Simulation summary

compound  space group  case  functional  remark  result  expt.
AlB$_{2}$N$_{3}$  P6$_{3}$mc, hexagonal  -0.5% isotropic strain within the (0001) plane  r2SCAN  -  length of lattice vector a 2.735 Å; c lattice constant 13.61 Å; crystal density 3.415 g/cm^3; ⟨d$_{NN}$⟩ 1.596 Å; shortest B–neighbor distance in the first coordination shell 1.522 Å; d$_{max}$ from B to its first coordination shell 1.669 Å  -
ordered Mg$_{0.5}$Zn$_{0.5}$O  P$\bar{3}$m1, trigonal  -  r2SCAN  -  length of lattice vector a 2.996 Å; c lattice constant 14.69 Å; crystal density 5.310 g/cm^3; ⟨d$_{NN}$⟩ 2.113 Å; shortest O–neighbor distance in the first coordination shell 2.094 Å; d$_{max}$ from O to its first coordination shell 2.140 Å  -
CuBS2  I-42d  -  r2SCAN  -  length of lattice vector a 4.987 Å; c lattice constant 9.043 Å; crystal density 4.089 g/cm^3; ⟨d$_{NN}$⟩ 2.027 Å  a = 5.044, c = 8.947 Å (powder X-ray diffraction)
SnPtS$_{4}$  P$\bar{3}$m1, trigonal  +3% [1$\bar{1}$00] uniaxial strain  r²SCAN+D3(BJ)  -  length of lattice vector a 3.673 Å; c lattice constant 10.97 Å; crystal density 5.832 g/cm^3; ⟨d$_{NN}$⟩ 2.476 Å; shortest Pt–neighbor distance in the first coordination shell 2.401 Å; d$_{max}$ from Pt to its first coordination shell 2.425 Å  -
α-krypton difluoride  I4/mmm, tetragonal  P = 4 GPa  HSE06+D3  -  length of lattice vector a 3.887 Å; c lattice constant 6.375 Å; crystal density 4.200 g/cm^3; ⟨d$_{NN}$⟩ 1.871 Å; shortest Kr–neighbor distance in the first coordination shell 1.871 Å; d$_{max}$ from Kr to its first coordination shell 1.871 Å  KrF2 (I4/mmm) at ambient pressure: a = 4.179, c = 6.489 Å (single crystal, 148 K, single-crystal X-ray diffraction); KrF2 (solid) at ambient pressure: density = 3.24 g/cm³
CaHfIr  P4/nmm  -  r2SCAN  -  length of lattice vector a 4.506 Å; c lattice constant 7.214 Å; crystal density 9.315 g/cm^3; ⟨d$_{NN}$⟩ 2.824 Å  -
Sr$_{2}$Sc$_{2}$O$_{5}$  C2/m, monoclinic  -  r2SCAN  -  length of lattice vector a 11.48 Å; unit-cell edge length b 4.149 Å; c lattice constant 6.102 Å; crystal density 4.320 g/cm^3; ⟨d$_{NN}$⟩ 2.113 Å; conventional-cell β 114.1 °  -
NaYO$_{2}$ (sodium yttrium oxide)  P6$_{3}$/mmc, hexagonal  -  r2SCAN  -  length of lattice vector a 3.391 Å; c lattice constant 11.26 Å; crystal density 4.263 g/cm^3; ⟨d$_{NN}$⟩ 2.351 Å; shortest O–neighbor distance in the first coordination shell 2.283 Å; d$_{max}$ from O to its first coordination shell 2.553 Å  -
Ca$_{2}$HfZrSbP$_{3}$  Pm, monoclinic  -1% isotropic strain within the (001) plane  r2SCAN  -  length of lattice vector a 6.762 Å; unit-cell edge length b 3.878 Å; c lattice constant 7.229 Å; crystal density 5.205 g/cm^3; ⟨d$_{NN}$⟩ 2.722 Å; shortest Hf–neighbor distance in the first coordination shell 2.605 Å  -
Mg$_{4}$ZnS$_{4}$Te  I$\bar{4}$, tetragonal  -  r2SCAN  -  length of lattice vector a 9.100 Å; c lattice constant 5.755 Å; crystal density 2.916 g/cm^3; ⟨d$_{NN}$⟩ 2.439 Å  -
PbB$_{2}$O$_{3}$F$_{2}$  P31m, trigonal  -  r²SCAN+rVV10  -  length of lattice vector a 4.512 Å; c lattice constant 4.645 Å; crystal density 6.383 g/cm^3; ⟨d$_{NN}$⟩ 1.577 Å; mean separation ⟨d⟩ between oxygen and its 2 closest neighbors 1.456 Å  -
InCdF$_{2}$Cl  P4mm, tetragonal  -  rVV10  -  length of lattice vector a 4.257 Å; c lattice constant 6.259 Å; crystal density 4.403 g/cm^3; ⟨d$_{NN}$⟩ 2.393 Å; mean separation ⟨d⟩ between indium and its 4 closest neighbors 2.715 Å  -
TaPt2SSe5  P3m1  at 1 GPa  r²SCAN+D3(BJ)  -  length of lattice vector a 3.608 Å; c lattice constant 16.63 Å; crystal density 8.840 g/cm^3; ⟨d$_{NN}$⟩ 2.509 Å; shortest S–neighbor distance in the first coordination shell 2.407 Å; d$_{max}$ from S to its first coordination shell 2.407 Å  -
Cr$_{3}$Si (trichromium silicide)  Fm$\bar{3}$m, cubic  -  r2SCAN  doubtful  length of lattice vector a 5.778 Å; crystal density 6.340 g/cm^3; ⟨d$_{NN}$⟩ 2.502 Å; shortest Si–neighbor distance in the first coordination shell 2.502 Å; d$_{max}$ from Si to its first coordination shell 2.502 Å  Cr3Si (Pm-3n): density = 6.4 g/cm³
Ti$_{4}$TaV$_{3}$Mn$_{2}$  Amm2, orthorhombic  -  r2SCAN  -  length of lattice vector a 4.345 Å; unit-cell edge length b 4.345 Å; c lattice constant 15.37 Å; crystal density 7.268 g/cm^3; ⟨d$_{NN}$⟩ 2.555 Å; shortest V–neighbor distance in the first coordination shell 2.499 Å  -
Sc$_{2}$ZnAl$_{3}$  R$\bar{3}$m, rhombohedral  +1.5% isotropic strain within the (0001) plane  r2SCAN  -  length of lattice vector a 5.419 Å; c lattice constant 12.73 Å; crystal density 3.635 g/cm^3; ⟨d$_{NN}$⟩ 2.785 Å; shortest Sc–neighbor distance in the first coordination shell 3.083 Å; d$_{max}$ from Sc to its first coordination shell 3.307 Å  -
PbSi$_{3}$CGe$_{3}$  Amm2, orthorhombic  +2.25% isotropic strain within the (010) plane  r2SCAN  -  length of lattice vector a 3.762 Å; unit-cell edge length b 8.157 Å; c lattice constant 10.32 Å; crystal density 5.468 g/cm^3; ⟨d$_{NN}$⟩ 2.256 Å; shortest Si–neighbor distance in the first coordination shell 1.947 Å  -
Ag$_{3}$NbS$_{2}$TeSe  Cm, monoclinic  -1% isotropic strain within the (001) plane  r2SCAN  -  length of lattice vector a 8.329 Å; unit-cell edge length b 8.947 Å; c lattice constant 6.194 Å; crystal density 4.951 g/cm^3; ⟨d$_{NN}$⟩ 2.469 Å; shortest Te–neighbor distance in the first coordination shell 2.735 Å  -
ordered Sn$_{0.25}$Si$_{0.25}$Ge$_{0.5}$  Pmm2, orthorhombic  -  r2SCAN  -  length of lattice vector a 4.114 Å; unit-cell edge length b 4.135 Å; c lattice constant 5.866 Å; crystal density 4.859 g/cm^3; ⟨d$_{NN}$⟩ 2.493 Å  -
ordered Si$_{0.5}$Sn$_{0.5}$  Pmma, orthorhombic  +3.6% isotropic strain within the (001) plane  r2SCAN  -  length of lattice vector a 4.335 Å; unit-cell edge length b 4.412 Å; c lattice constant 5.869 Å; crystal density 4.343 g/cm^3; ⟨d$_{NN}$⟩ 2.563 Å; shortest Si–neighbor distance in the first coordination shell 2.490 Å  -
BaGaH$_{5}$  P2$_{1}$, monoclinic  -  PBEsol  -  length of lattice vector a 4.907 Å; unit-cell edge length b 4.520 Å; c lattice constant 8.333 Å; crystal density 3.811 g/cm^3; ⟨d$_{NN}$⟩ 1.869 Å; conventional-cell β 90.14 °  -
Pb$_{5}$SnTe$_{6}$  C2/m, monoclinic  +1.5% isotropic strain within the (100) plane  HSE06  -  length of lattice vector a 7.860 Å; unit-cell edge length b 13.97 Å; c lattice constant 8.071 Å; crystal density 7.657 g/cm^3; ⟨d$_{NN}$⟩ 3.237 Å; shortest Te–neighbor distance in the first coordination shell 3.217 Å  -
Be$_{2}$ZnSe$_{3}$  Cc, monoclinic  -  HSE06  -  length of lattice vector a 6.516 Å; unit-cell edge length b 11.33 Å; c lattice constant 6.501 Å; crystal density 4.692 g/cm^3; ⟨d$_{NN}$⟩ 2.262 Å; conventional-cell β 109.1 °  -
CaLaPd2As2  P-3m1  +3.6% uniaxial strain along [11-20]  r2SCAN  -  length of lattice vector a 4.291 Å; c lattice constant 8.108 Å; crystal density 6.777 g/cm^3; ⟨d$_{NN}$⟩ 2.712 Å; shortest As–neighbor distance in the first coordination shell 2.497 Å; d$_{max}$ from As to its first coordination shell 2.522 Å  -
Zn$_{2}$Cd$_{3}$SSe$_{4}$  Imm2, orthorhombic  -  HSE06  -  length of lattice vector a 4.169 Å; unit-cell edge length b 20.96 Å; c lattice constant 5.915 Å; crystal density 5.244 g/cm^3; ⟨d$_{NN}$⟩ 2.500 Å; shortest Zn–neighbor distance in the first coordination shell 2.467 Å  -
Co$_{4}$NiPtGa$_{6}$  I4/mmm, tetragonal  P = 15 GPa  r2SCAN  -  length of lattice vector a 3.807 Å; c lattice constant 18.88 Å; crystal density 11.02 g/cm^3; ⟨d$_{NN}$⟩ 2.439 Å; shortest Ga–neighbor distance in the first coordination shell 2.410 Å; d$_{max}$ from Ga to its first coordination shell 2.978 Å  -
ZnBiI  Cmcm  +0.8% uniaxial strain along [001]  r²SCAN+D3(BJ)  -  length of lattice vector a 4.784 Å; unit-cell edge length b 20.77 Å; c lattice constant 4.328 Å; crystal density 6.199 g/cm^3; ⟨d$_{NN}$⟩ 2.686 Å; shortest Zn–neighbor distance in the first coordination shell 2.682 Å  -
TaPd$_{2}$  I4/mmm, tetragonal  -  r2SCAN  -  length of lattice vector a 3.353 Å; c lattice constant 8.423 Å; crystal density 13.81 g/cm^3; ⟨d$_{NN}$⟩ 2.738 Å  -
GaIn$_{4}$As$_{3}$Sb$_{2}$  R3m, rhombohedral  -  r2SCAN  -  length of lattice vector a 4.386 Å; c lattice constant 53.81 Å; crystal density 5.540 g/cm^3; ⟨d$_{NN}$⟩ 2.628 Å  -
ordered Sn$_{0.5}$Ge$_{0.5}$  C2/m, monoclinic  P = 4 GPa  r2SCAN  -  length of lattice vector a 14.00 Å; unit-cell edge length b 4.244 Å; c lattice constant 7.362 Å; crystal density 5.894 g/cm^3; ⟨d$_{NN}$⟩ 2.510 Å; shortest Ge–neighbor distance in the first coordination shell 2.419 Å  -
InAlP2  P-4m2  +1% biaxial strain in the (001) plane  r2SCAN  -  length of lattice vector a 4.054 Å; c lattice constant 5.628 Å; crystal density 3.658 g/cm^3; ⟨d$_{NN}$⟩ 2.433 Å; shortest In–neighbor distance in the first coordination shell 2.543 Å; d$_{max}$ from In to its first coordination shell 2.543 Å  -
orthorhombic magnesium silicon nitride  Pna2$_{1}$, orthorhombic  -  r2SCAN  -  length of lattice vector a 5.272 Å; unit-cell edge length b 6.453 Å; c lattice constant 4.985 Å; crystal density 3.149 g/cm^3; ⟨d$_{NN}$⟩ 1.822 Å; shortest N–neighbor distance in the first coordination shell 1.732 Å  a = 5.272, b = 6.473, c = 4.986 Å (300 K, time-of-flight neutron powder diffraction, on the paper's own axes), density = 3.12 g/cm³ (X-ray density, X-ray powder diffraction)